Computed values

When ordered Sc0.5In0.5N (R-3m) is calculated with LDA, the volume per atom is 11.5 Å³/atom.
We ran r²SCAN on TiAl3 (titanium trialuminide) (Cmmm) and found that its volume per atom is 15.9 Å³/atom.
When C2 N4 Ta5 Ti1 (Cm) is calculated with PBE, the volume per atom is 11.7 Å³/atom.
We ran PBE on Bi2 Sn3 (Pn-3m) (uniaxial strain ε = +1.5% along [111]) and found that its volume per atom is 39.2 Å³/atom.
When O6 Si2 Sn1 (C222) is calculated with LDA, the volume per atom is 15.6 Å³/atom.
We ran LDA on Al1 Ga2 In1 Se6 (R3) (uniaxial strain ε = -2% along [0001]) and found that its volume per atom is 21.3 Å³/atom.
Experimentally, unstrained NiTe (P63/mmc) has a volume of 18.45 Å³/atom (diffraction). We ran PBEsol on NiAs-type nickel monotelluride (P63/mmc) (under biaxial strain of +0.5% in the (0001) plane) and found that its volume per atom is 17.8 Å³/atom.
Experiment gives As1 Cu3 S4 (Pmn21) a volume of 18.37 Å³/atom (diffraction). When As1 Cu3 S4 (P-43m) is calculated with PBE, the volume per atom is 23.8 Å³/atom.